Crystal  Symmetry  System  measured  Theory  Remark  Calculated band gap [eV]
ordered Sc₀.₂₅In₀.₂₅Al₀.₅N  C2/m  under biaxial strain of +2% in the (001) plane, other dimensions fixed  -  TASK  -  2.7
CsCl-type RhIn  Pm-3m  -  -  HSE03  -  0.0
BiCuSeO  P4/nmm  -0.75% biaxial strain in the (001) plane  unstrained BiCuSeO (tetragonal ZrSiCuAs-type, P4/nmm): band gap = 0.84 eV (powder, UV-Vis-NIR diffuse reflectance)  r2SCAN0  -  2.2
CoFe₂  I4/mmm  at p = 16 GPa  -  LDA  -  0.0
Ga₄ScLuS₈  C2/m  -  -  HSE  -  0.0
CeK₂CsCl₆  R3  -  -  PBE0  -  5.7
MgZnHg4S5Se  Cm  -  -  HSE  -  1.1
V₃SnCGe₃  P3m1  at the lattice parameters of SnSi₃CGe₃  -  rMS-RPBEl  doubtful: the cell isn't fully relaxed  0.0
ordered SnS₀.₂₅Te₀.₇₅  R-3m  -  -  r2SCAN0+SOC  doubtful: the cells may be in different spin or electronic states, so their differences needn't come from the stated change  0.2
Al₃CuTa₂  R-3m  -  -  HSE  -  0.0
SnCdAgNaS₄  I-4  -  -  PBEsol+D3  -  0.9
BiAlZn₂O₆  R3  -1% (11-20) biaxial strain  -  GLLB-SC  -  2.4
ordered In₀.₄Al₀.₆P₀.₈Sb₀.₂  R3m  -  -  DSH  -  1.3
hafnium monosilicide (HfSi)  P6₃/mmc  -  -  r2SCAN-L  -  0.0
ordered BaTe₀.₇₅S₀.₂₅  Pm-3m  -  -  evGW@r2SCAN  -  3.2
LiPt₂Y  I4/mmm  -  -  HSE  -  0.0
In2Ga2Se3Te  Cm  +2% biaxial strain in the (100) plane, other dimensions held  -  HSE06+D3(BJ)  -  0.8
ZnB₂GeO₆  R-3  -  -  HSE  -  6.1
Rh5Cd  P4/mmm  +2.4% uniaxial strain along [110], other dimensions held  -  HSEsol  -  0.0
Li3H3I2ClBr3  Cm  +1% biaxial strain in the (001) plane, other dimensions held  -  HSE  -  5.2
CuRbS  I4/mmm  initial symmetry I-4m2  -  GGA-PBEsol  -  1.6
Hg₂GeTe₄  I-4  strained +3.38% in shear between [001] and [100]  unstrained Hg2GeTe4 (I-4): band gap = 0.4 eV (polycrystal, Goldsmid-Sharp estimate from the measured Seebeck maximum)  LDA  doubtful: the gap is so narrow that the bands may be crossed or inverted  0.0
zinc blende cadmium monoxide  -  -  CdO (Fm-3m): optical gap = 2.5 eV (direct)  HSE  -  1.0
SrCu2O2  I41/amd  +2% uniaxial strain along [001]  unstrained SrCu2O2 (I41/amd): band gap = 3.3 eV  PBEsol+D3  -  1.6